Calculations on a Mg substitutional on In in rhombohedral InAg3Au (R3m) (1 in every 7 substituted) with r2SCAN yield a lattice parameter a of 3.001 Å, a lattice constant c of 35.36 Å, an average distance from the impurity site to the 12 nearest atoms of 2.972 Å and an atomic volume change ΔΩ/Ω0 of -1.093 %.

Calculations on tetragonal WV2HfN2 (P4mm) with r2SCAN yield a lattice parameter a of 3.083 Å, a lattice constant c of 7.385 Å, a ρ_calc of 11.64 g/cm3, a ⟨dNN⟩ of 2.115 Å and a shortest interatomic distance d_min of 2.004 Å.

Calculations on a Ge substitutional on Hg in montroydite (mercury(II) oxide) (Pnma) (1 in every 16 substituted) with r2SCAN+rVV10 yield a lattice parameter a of 6.629 Å, a b lattice parameter of 5.270 Å, a lattice constant c of 3.636 Å, an average distance from the impurity site to the 2 nearest atoms of 1.752 Å and an atomic volume change ΔΩ/Ω0 of -1.358 %.

With r2SCAN, we obtain for a S substitutional on As (site 1 of 2) in rhombohedral Al4InAs2Sb3 (R3m) (dopant: S, 12.5%) a lattice parameter a of 4.294 Å, a lattice constant c of 52.26 Å, an average distance from the impurity site to the 4 nearest atoms of 2.548 Å and an atomic volume change ΔΩ/Ω0 of 0.080 %.

With r2SCAN, we obtain for Ti2As (Pnma) a lattice parameter a of 6.620 Å, a b lattice parameter of 3.520 Å and a lattice constant c of 8.204 Å.

Calculations on a Ru substitutional on Si in CrB-type scandium monosilicide (Cmcm) (1 in every 14 substituted) with r2SCAN yield a lattice parameter a of 3.977 Å, a b lattice parameter of 9.907 Å, a lattice constant c of 3.698 Å, an average distance from the impurity site to the 2 nearest atoms of 2.470 Å and an atomic volume change ΔΩ/Ω0 of 0.717 %.

Calculations on monoclinic SmCa4B3O10 (Cm) with PBEsol yield a lattice parameter a of 8.041 Å, a b lattice parameter of 16.01 Å and a lattice constant c of 3.539 Å. When it is measured, a = 8.106, b = 16.038, c = 3.578 Å (295 K, powder XRD, on the paper's own axes).

Calculations on a (100)-oriented film of SnAgNi2 (film thickness ca. 9 Å, {0001} surface in the underlying hexagonal setting) with PBEsol yield a lattice parameter a of 5.399 Å, a b lattice parameter of 9.647 Å, a ⟨dNN⟩ of 2.559 Å and a vertical height h between the lowest and highest atoms of 7.145 Å.

Calculations on monoclinic Co2Y2Mg3 (P2/m) with r2SCAN yield a lattice parameter a of 3.709 Å, a b lattice parameter of 3.889 Å, a lattice constant c of 10.61 Å, a ρ_calc of 4.062 g/cm3, a ⟨dNN⟩ of 2.731 Å and a mean bond length at the Y site for 6-fold coordination of 2.861 Å.

With r2SCAN, we obtain for tetragonal Al2Pt2Ba (P4/nmm) a lattice parameter a of 4.477 Å and a lattice constant c of 10.50 Å.

Calculations on monoclinic Zn2CdMg3S6 (Cm) with r2SCAN yield a lattice parameter a of 13.12 Å, a b lattice parameter of 3.954 Å and a lattice constant c of 11.25 Å.

Calculations on orthorhombic GaIrSc (Pnma) with r2SCAN yield a lattice parameter a of 6.360 Å, a b lattice parameter of 4.270 Å, a lattice constant c of 7.486 Å, a ρ_calc of 10.03 g/cm3, a ⟨dNN⟩ of 2.568 Å and a shortest interatomic distance d_min of 2.507 Å.

Calculations on a Pd substitutional on Al in rhombohedral AlBiO3 (1 in every 8 substituted) with HSE06 yield a lattice parameter a of 5.400 Å, a lattice constant c of 13.49 Å, an average distance from the impurity site to the 6 nearest atoms of 2.062 Å and an atomic volume change ΔΩ/Ω0 of 2.836 %.

With r2SCAN, we obtain for a Zn substitutional on Ag in orthorhombic Cu7Ag (Fmmm) (1 in every 4 substituted) a lattice parameter a of 5.160 Å, a b lattice parameter of 7.240 Å, a lattice constant c of 10.34 Å, an average distance from the impurity site to the 12 nearest atoms of 2.557 Å and an atomic volume change ΔΩ/Ω0 of -1.094 %.

Calculations on hexagonal Sn3In3Y10 (P-62m) with r2SCAN yield a lattice parameter a of 8.965 Å and a lattice constant c of 6.693 Å.

With PBEsol, we obtain for monoclinic CuPbF4 (C2/m) a lattice parameter a of 6.043 Å, a b lattice parameter of 5.740 Å, a lattice constant c of 5.408 Å, a ρ_calc of 6.326 g/cm3, a ⟨dNN⟩ of 1.992 Å and a β (conventional cell) of 104.0 deg.

With r2SCAN, we obtain for a Se substitutional on P in a sheet of germanium phosphide (1 in every 24 substituted) a lattice parameter a of 3.633 Å, a vertical height h between the lowest and highest atoms of 4.622 Å, an average distance from the impurity site to the 3 nearest atoms of 2.486 Å and a relative variation of the area per atom of 0.097 %.

With HSE06, we obtain for monoclinic CaP4 (P2_1/c) a lattice parameter a of 5.735 Å, a b lattice parameter of 5.232 Å, a lattice constant c of 7.791 Å, a ρ_calc of 2.350 g/cm3, a ⟨dNN⟩ of 2.308 Å and a β (conventional cell) of 97.65 deg.

Calculations on InAl5P6 (C222) with r2SCAN yield a lattice parameter a of 5.543 Å, a b lattice parameter of 16.60 Å and a lattice constant c of 5.543 Å.

With r2SCAN, we obtain for an Ag substitutional on Mg in tetragonal Zn2CdMg2Te5 (I-4m2) (1 in every 10 substituted) a lattice parameter a of 4.456 Å, a lattice constant c of 32.05 Å, an average distance from the impurity site to the 4 nearest atoms of 2.782 Å and an atomic volume change ΔΩ/Ω0 of -0.282 %.

With r2SCAN, we obtain for rhombohedral hafnium indium carbide (R3m) a lattice parameter a of 3.305 Å and a lattice constant c of 22.33 Å.

With r2SCAN, we obtain for B2NP (R3m) a lattice parameter a of 2.915 Å and a lattice constant c of 28.54 Å.

Calculations on orthorhombic Sn3In3Ag2 (C222) with r2SCAN (remark: doubtful: the k-mesh, or the interpolation on it, may be too coarse) yield a lattice parameter a of 6.451 Å, a b lattice parameter of 8.984 Å and a lattice constant c of 6.654 Å.

With PBEsol, we obtain for a Cs substitutional on Fr in rhombohedral TlFrCl3 (R-3) (1 in every 6 substituted) a lattice parameter a of 7.892 Å, a lattice constant c of 18.78 Å, an average distance from the impurity site to the 12 nearest atoms of 3.910 Å and an atomic volume change ΔΩ/Ω0 of -0.246 %.